Calculated properties

| Crystal | Space group | System | Method | Remark | Result | experiment |
|---|---|---|---|---|---|---|
| AlAu2 | Pnma, orthorhombic | geometry optimized at the r²SCAN level, axis convention b < a < c | HSE06 + Boltzmann transport with a constant mean free path | the same calculation in r2SCAN missed its lab check | ordinary R_H at 295 K (H ∥ a, low-field limit, negative if electron-like) 2.24 ×10⁻¹⁰ m³/C; ordinary low-field Hall coefficient R_H for B ∥ b at 295 K (negative for electrons) 0.793 ×10⁻¹⁰ m³/C; weak-field ordinary Hall constant at 295 K for a c-axis field (positive if hole-like) 4.76 ×10⁻¹⁰ m³/C; directional mean of the ordinary Hall coefficient for ω_cτ ≪ 1 at 295 K (R_H < 0 for electrons) 2.60 ×10⁻¹⁰ m³/C | - |
| Ir2ZnB2 | I4/mmm | - | r2SCAN | - | lattice parameter a 2.967 Å; lattice constant c 12.605 Å | a = 2.963, c = 12.621 Å (diffraction) |
| amorphous In-Zn oxide (In:Zn = 1:5) | - | O atom (bonded to 1 In and 3 Zn; to 1 In and 2 Zn without the defect; 3.61 Å from the defect) at interstitial H (charge -1; as a hydroxyl; nearest metals Zn at 2.4 Å, Zn at 2.5 Å, In at 2.6 Å, Zn at 2.7 Å and In at 2.9 Å) | LAK on r2SCAN geometries | such values missed their lab check; a learned potential made the glass; it may ionize in a larger cell; metals trap two of the electrons, and in HSE06 such forms are almost never as stable as charge +1 | ¹⁷O NMR quadrupolar coupling parameter C_Q 3.96 MHz | - |
| β-Si3N4 | P63/m | C on Si's site next to interstitial H, net spin 1 μB at charge 0 and 0 μB at charge -1, in a metastable form at charge -1 | HISS | one charge is never the lowest (negative U); it has rearranged away from the named sites; such barriers missed their lab check, and real ones can be far lower | classical hole trapping barrier from configuration-coordinate potential energy curves, defect charge -1 before capture 1.56 eV; Marcus barrier for hole capture in charge state -1 2.03 eV | - |
| clean Si(001)-(2×1) surface | - | reaction GeH2(g) → GeH2* (addition to dangling bonds; the Ge atom bridges the two sites) at neighbouring atoms of two dimers in one row (bare Si and bare Si), surface cell area 2.36 nm² | transition-state theory on HSE06-D3(BJ)//r2SCAN+rVV10 | r2SCAN+rVV10 missed its lab check on barriers; a barrierless path may exist; a lower path may exist; a state with two lone dangling bonds may have a lower, spin-polarized form | lg(k/s⁻¹), adsorbed state → TS, at 400 °C 5.5; lg(k/s⁻¹), adsorbed state → TS, at 600 °C 7.2; lg(k/s⁻¹), adsorbed state → TS, at 800 °C 8.3; lg(k/s⁻¹), adsorbed state → TS, at 1000 °C 9.0 | - |
| gaseous SnH(OMe)3⁺ | - | doublet, cation of: hydridotrimethoxotin | ωB97X-D3(BJ) | - | lowest sum of Hirshfeld atomic spin populations over one methoxido ligand 0.01; highest sum of Hirshfeld atomic spin populations over one methoxido ligand 0.98 | - |
| ordered Hf0.5Zr0.5O2 | Pc, monoclinic | Cu substituting for Hf (CuHf), polar orthorhombic phase, Hf and Zr in alternate (001) planes, charge -2, spin 1/2, about C1 symmetry, nucleus: O with 1 Hf at 2.11 Å, 2 Zr at 2.12 to 2.21 Å and 1 Cu at 2.19 Å, 2.19 Å from the atom with the most spin | HSE06 | - | ¹⁷O A-tensor eigenvalue of smallest magnitude -17.5 MHz; intermediate-magnitude principal value of the ¹⁷O hyperfine tensor -17.6 MHz; largest-magnitude principal value of the ¹⁷O hyperfine tensor -41.5 MHz; core-polarization contribution to the ¹⁷O isotropic hyperfine coupling constant 5.99 MHz | - |
| sinoite (N2OSi2) | - | Ge substituting for Si (GeSi), charge 0, atom: O with 1 Si at 1.62 Å and 1 Ge at 1.75 Å, 1.8 Å from the defect | PBEsol ΔSCF on r2SCAN geometries | such values missed their lab check | O 1s BE shift vs. pristine crystal -0.33 eV | - |